Calculated properties

compound  space group  system  theory  remark  result  measured
CoSbS (cobalt antimony sulfide)  P2₁3, cubic  neutral S monovacancy, 24-atom supercell, referenced to the pure elements  revPBE  doubtful: it includes the strain energy of another functional's geometry  defect formation energy 2.7 eV  -
orthorhombic OsB2  Pmmn  (100) surface, 8.6 Å film  MS2  doubtful: it includes the strain energy of another functional's geometry  specific surface energy 2.8 J/m²  -
InGa₂As₃  Imm2, orthorhombic  (010) face, 12.5 Å thin film  SCAN  doubtful: it includes the strain energy of another functional's geometry  specific surface energy 0.7 J/m²  -
CoTi  Pm-3m, cubic  -  PET-OMat-S (machine-learned potential)  -  G_Hill 62.05 GPa; aggregate Young's modulus Y (VRH) 163.1 GPa; c11 221.3 GPa; c12 108.4 GPa; c44 66.10 GPa; νH 0.314  shear modulus 54 GPa, Young's modulus 143 GPa, C11 203 GPa (rectangular parallelepiped resonance), C12 129 GPa (rectangular parallelepiped resonance), C44 68 GPa (rectangular parallelepiped resonance)
PbSi₃Sn₄  Cm, monoclinic  -  GGA-PBEsol  -  ΔHf 0.2 eV per atom  -
Cu₃RhCo₂Al₆  Cmmm, orthorhombic  -  PET-OMat-S (machine-learned potential)  -  G_Hill 58.92 GPa; aggregate Young's modulus Y (VRH) 155.7 GPa; highest phonon frequency at q = 0 for the cell used in the calculation 358.0 cm-1; νH 0.322; longitudinal wave speed cL in a polycrystal 5.995 km s⁻¹; polycrystalline shear wave velocity 3.073 km s⁻¹  -
Li₄Fe₄PAs₃  Amm2, orthorhombic  -  GGA-PBE  -  ΔHf -0.4 eV per atom  -
Al₂GaAs₃  I-4m2, tetragonal  (100) face, 6.0 Å thin film  TPSS  -  ionization potential 5.3 eV  -
BiSb₃Se₂Te₂S₂  Cm, monoclinic  -  PBE+D4  -  ΔHf -0.3 eV per atom  -
CdGa₂SnO₆  P-3m1, trigonal  neutral Ga monovacancy, 30 atoms per supercell  GGA-PBEsol  -  cell spin magnetic moment 2.999 μB; largest atomic spin magnetic moment 0.702 μB  -
Ba₂ZrTiO₆  P4/mmm, tetragonal  -  GGA-PBEsol  -  volume 14 Å^3/atom  -
Na6SbBi  P-6m2  (11-20) surface, 5.4 Å film  MACE-MPA-0 (machine-learned potential)  -  specific surface energy 0.2 J/m²  -